Sr$_{2}$PbO$_{4}$ (strontium orthoplumbate) (Pbam) | r2SCAN+rVV10 | m$_{e}$* 0.40 m0
P2Te2O9 (Cc) | HSE | calculated E$_{g}$ 5.19 eV [experiment: band gap 4.3 eV]
Ba$_{2}$As$_{2}$O$_{7}$ (barium pyroarsenate) (P$\bar{1}$) | derived from HSE06, and from the study of self-trapping (r2SCAN, with the carrier's self-interaction removed) | calculated band-gap energy reduced by the depth of the small hole polaron level 3.33 eV
Mo$_{5}$Ge$_{3}$ (I4/mcm), (100) surface plane | r²SCAN | surface energy per unit area 1.74 J/m2
Hf$_{2}$TiO$_{6}$ (Pbcn) | the study of doping limits (r2SCAN, against HSE06's band edges) | p-type dopability limit above the valence band edge 1.65 eV | n-type dopability limit below the conduction-band minimum (CBM) 0.30 eV
Cs$_{2}$Zr$_{3}$Te$_{6}$ (C2/m) | r²SCAN | volume per atom 37.1 Å3/atom
K2HgO2 (I4/mmm), interstitial H | the study of a defect in DD-RSH-CAM (on r2SCAN's structures) | E$_{A}$ − E$_{VBM}$ of the defect (DD-RSH-CAM) 4.12 eV | depth of the deepest CTL from the closest band edge (DD-RSH-CAM functional) 1.63 eV | DD-RSH-CAM donor level of H$_{i}$ below the conduction band minimum 1.63 eV
HoNiSb$_{2}$ (P4/nmm) | r²SCAN | volume per atom 21.9 Å3/atom
trirutile magnesium antimonate | an optimally tuned hybrid (PBE-based, with a spin-orbit correction) | calculated band gap indirectness (E$_{dir}$ − E$_{g}$) from the optimally tuned hybrid 0.00 eV
InGe$_{2}$SbTe$_{5}$ (P3m1), neutral germanium vacancy defect, Ge-rich limit | r2SCAN+rVV10 | defect formation energy 0.45 eV
Ge$_{2}$SiS$_{6}$ (Ibam) | HSE | calculated E$_{g}$ 2.73 eV
LiMgAs (F$\bar{4}$3m) | HSE | calculated direct band gap 2.55 eV | calculated band gap with SOC 1.84 eV